Simulation summary

α-lithium aluminum oxide (R-3m), P = 6 GPa; rigid-ion Morse (force field); volume 8 Å³ per atom [expt.: LiAlO2 (P41212) at ambient pressure: volume 10.43 Å³/atom (345 K, diffraction)]
GST (Ge2Sb2Te5) (Cm); DFT-r2SCAN; volume 32 Å³ per atom
C15 ScAl2 (Fd-3m); DFT-PBEsol; volume 18 Å³ per atom
Ti3Mo2Cu5 (P3m1), P = 15 GPa; EAM (force field); volume 13 Å³ per atom
AuCuO (Cmme); PBE+D3 (remark: doubtful: it relaxed to a cell whose proportions differ from the given one's by over 8%); volume 16 Å³ per atom
Cd2AsBr (R3m); DFT (LDA); volume 29 Å³ per atom
t-tellurium, uniaxially strained by +1.6% along [1-100]; SevenNet-l3i5 (machine-learned potential); volume 35 Å³ per atom [expt.: unstrained Te (P3121): volume 34.00 Å³/atom (diffraction)]
RuNiAl2 (P21); SevenNet-l3i5 (machine-learned potential); volume 13 Å³ per atom
ordered Mg0.5Zn0.5O (R-3m); PET-OMAD-S (machine-learned potential); volume 10 Å³ per atom
copper antimony ditelluride (CuSbTe2) (R3m); PET-OMAD-S (machine-learned potential); volume 31 Å³ per atom
Li8Se3O (Pm-3m); DFT-PBE; volume 15 Å³ per atom
LiAsCr4O8 (I-4m2), +0.5% (001) biaxial strain; DFT-PBEsol; volume 10 Å³ per atom
zirconium silicon telluride (ZrSiTe) (P4/nmm); DFT (LDA); volume 21 Å³ per atom [expt.: volume 21.66 Å³/atom (295 K, diffraction)]
Ti3SiS8 (R-3m); PET-OMAD-S (machine-learned potential); volume 18 Å³ per atom
Tl2PbSnBr6 (P4/m), P = 4 GPa; DFT (LDA); volume 31 Å³ per atom
Ba2TiVS6 (P-3m1), -0.75% (11-20) biaxial strain; DFT (LDA); volume 20 Å³ per atom
stishovite (SiO2) (P42/mnm); DFT-PBE; volume 8 Å³ per atom [expt.: volume 7.77 Å³/atom (300 K, diffraction)]
Hf2ZrGeO8 (Pm); SevenNet-l3i5 (machine-learned potential); volume 12 Å³ per atom
LiAuS (P63/mmc); BLYP; volume 20 Å³ per atom [expt.: LiAuS (Fddd): volume 18.69 Å³/atom (153 K, diffraction)]
PbHfO2S (P4/mmm); PET-MAD-S 1.6 (machine-learned potential); volume 17 Å³ per atom
NbSSe (P-3m1); DFT (LDA); volume 20 Å³ per atom
SnSi2O6 (C2); revTPSS; volume 14 Å³ per atom
GeSi2O6 (C222), uniaxially strained by -1% along [100]; optB88-vdW; volume 15 Å³ per atom
Hf2CSi (Pmmn), P = 12 GPa; PET-OMat-S (machine-learned potential); volume 15 Å³ per atom